PET-OMat-S (machine-learned potential) gives Sc<sub>2</sub>CrNi<sub>9</sub> (P4/mmm, tetragonal) (under uniaxial strain of +0.5% in the [001] direction) a mean atomic volume of 12.1 A^3/atom.
DFT (PBEsol) predicts that Sc4GeSe3 (Cmmm) has a mean atomic volume of 19.9 A^3/atom.
SevenNet-0 (machine-learned potential) predicts that hexagonal TaB<sub>2</sub> has a mean atomic volume of 9.3 A^3/atom. In the lab, TaB2 (P6/mmm) shows a volume of 8.81 Å³/atom (diffraction).
DFT (PBEsol) gives SrNiP<sub>6</sub> (C2/m, monoclinic) a mean atomic volume of 18.9 A^3/atom.
hybrid DFT (HSE06) gives ReIr8 (I4/mmm) a mean atomic volume of 14.0 A^3/atom.
DFT (r2SCAN) predicts that Ni<sub>3</sub>In<sub>2</sub>Se<sub>2</sub> (R-3m, rhombohedral) has a mean atomic volume of 17.2 A^3/atom.
SCAN+rVV10 predicts that KHgCl3 (Pm-3m) has a mean atomic volume of 28.7 A^3/atom.
PET-OMat-S (machine-learned potential) predicts that MgHf<sub>2</sub>Ni<sub>9</sub> (P4/mmm, tetragonal) has a mean atomic volume of 12.6 A^3/atom.
PET-MAD-S 1.6 (machine-learned potential) predicts that ScCo2C (P6222) has a mean atomic volume of 11.1 A^3/atom.
HISS gives Ca2Ir4InGe3 (P-4m2) a mean atomic volume of 18.4 A^3/atom.
r2SCAN+D4 predicts that SbS (P-3m1, trigonal) (biaxially strained by -0.5% in the (0001) plane) has a mean atomic volume of 25.9 A^3/atom.
vdW-DF-cx predicts that Zn4P (Pm-3m) has a mean atomic volume of 20.2 A^3/atom.
DFT (PBEsol) predicts that NbRhCu<sub>4</sub> (F-43m, cubic) has a mean atomic volume of 12.5 A^3/atom.
SCAN predicts that Cu<sub>2</sub>MnGeS<sub>4</sub> (I-42m, tetragonal) (biaxially strained by +2% in the (001) plane) has a mean atomic volume of 19.1 A^3/atom.
DFT (PBEsol) gives BaMg2AgSi (I4mm) (+2% biaxial strain in the (001) plane) a mean atomic volume of 24.9 A^3/atom.
DFT (LDA) predicts that Tl<sub>2</sub>SbBi (P-4m2, tetragonal) has a mean atomic volume of 36.7 A^3/atom.
hybrid DFT (HSE06) predicts that TiVInC (P6<sub>3</sub>mc, hexagonal) has a mean atomic volume of 14.0 A^3/atom.
DFT (r2SCAN) gives Fe<sub>5</sub>CoPd<sub>3</sub>Pt (Pmm2, orthorhombic) a mean atomic volume of 13.4 A^3/atom.
hybrid DFT (HSE06) gives delafossite YCuO2 (R-3m) a mean atomic volume of 15.3 A^3/atom.
PET-OMat-S (machine-learned potential) gives Ni<sub>5</sub>GeSi (P4/mmm, tetragonal) (biaxially strained by +1% in the (110) plane) a mean atomic volume of 11.9 A^3/atom.
MACE-MPA-0 (machine-learned potential) gives Ti<sub>3</sub>Ru<sub>3</sub>IrPt<sub>2</sub>Sn<sub>3</sub> (Imm2, orthorhombic) (under uniaxial strain of +0.75% in the [100] direction) a mean atomic volume of 15.9 A^3/atom.
SevenNet-l3i5+D3(BJ) (machine-learned potential) gives NICl6 (P-421m) a mean atomic volume of 28.5 A^3/atom.
DFT (r2SCAN) predicts that SrPt<sub>2</sub>Zn<sub>3</sub> (C2/m, monoclinic) has a mean atomic volume of 19.5 A^3/atom.
DFT (PBEsol) gives Cs<sub>2</sub>NaTa<sub>3</sub>O<sub>9</sub> (P-3m1, trigonal) a mean atomic volume of 13.3 A^3/atom.
DFT (PBEsol) gives ordered Li<sub>2</sub>Sn<sub>0.5</sub>Si<sub>0.5</sub>S<sub>3</sub> (Cm, monoclinic) a mean atomic volume of 20.3 A^3/atom.
r2SCAN+D3(BJ) predicts that GeSiC (Ima2, orthorhombic) (P = 4.5 GPa) has a mean atomic volume of 12.9 A^3/atom.
PET-OMAD-S (machine-learned potential) predicts that ordered WFe<sub>3</sub>Si<sub>0.5</sub>Ge<sub>1.5</sub> (I4mm, tetragonal) (biaxially strained by +1.2% in the (001) plane) has a mean atomic volume of 11.8 A^3/atom.
DFT (r2SCAN) gives Y2C (R-3m) a mean atomic volume of 23.2 A^3/atom. When it is measured, the volume is 22.71 Å³/atom (diffraction).
DFT (r2SCAN) gives Mg<sub>2</sub>Zr<sub>4</sub>CN (P-3m1, trigonal) a mean atomic volume of 18.6 A^3/atom.
DFT (r2SCAN) predicts that Ba<sub>2</sub>Bi<sub>2</sub>O<sub>5</sub> (P2<sub>1</sub>/c, monoclinic) (under uniaxial strain of +1.5% in the [010] direction) has a mean atomic volume of 18.8 A^3/atom.
PET-MAD-S 1.6 (machine-learned potential) predicts that CuWS<sub>4</sub> (P2/c, monoclinic) (P = 6 GPa) has a mean atomic volume of 16.9 A^3/atom.
PET-MAD-S 1.6 (machine-learned potential) gives Y<sub>4</sub>PtGa<sub>3</sub> (Imm2, orthorhombic) (P = 2 GPa) a mean atomic volume of 22.9 A^3/atom.